DFT results

Ti4SnC2Se (space group P-6m2) (at 20 GPa) was studied in PBEsol+DMFT, where its largest lasting moment of a d shell in the paramagnet equals 0.076 μB, its largest instantaneous moment of a d shell equals 1.575 μB and its mass enhancement of the quasiparticles equals 1.104.
Within DFT-PBEsol, BiIn$_{2}$LiSe$_{2}$ (space group I$\bar{4}$m2) is found to have a bulk modulus of 32 GPa.
GeNi$_{3}$PdSi$_{3}$ (space group R3) (+2% axial strain in the [11$\bar{2}$0] direction) was studied in DFT-r2SCAN, where its lattice constant c equals 8.153 Å, its density equals 7.356 g/cm³, its mean distance to the nearest neighbour equals 2.383 Å, its shortest distance from Pd to its first shell of neighbours equals 2.461 Å, its longest distance from Pd to its first shell of neighbours equals 2.923 Å and its mean transverse strain equals -0.785 %.
MnSb2O6 (space group P-31m) was studied in DFT-r2SCAN (remark: doubtful), where its calculated band gap equals 0.9 eV. When MnSb2O6 (P321) is measured, the band gap is 1.78 eV (nanostructure, photoacoustic spectroscopy).
K2CdGeTe4 (space group I-42m) was studied in CAM-B3LYP, where its calculated band gap equals 3.8 eV.
Ba$_{2}$GeSe$_{4}$ (space group P2$_{1}$/m) ((100)-plane biaxial strain: +2%) was studied in DFT-PBEsol, where its mean electron effective mass equals 0.32 electron masses.
Within optB88-vdW, Ba2Zn2AsSbF2 (space group P4mm) (remark: doubtful: it includes the strain energy of another functional's geometry) is found to have a formation energy of -2.0 eV per atom.
In5PAs4 (space group Imm2) (+2.25% biaxial strain in the (100) plane) was studied in DFT-r2SCAN, where its calculated band gap equals 0.0 eV.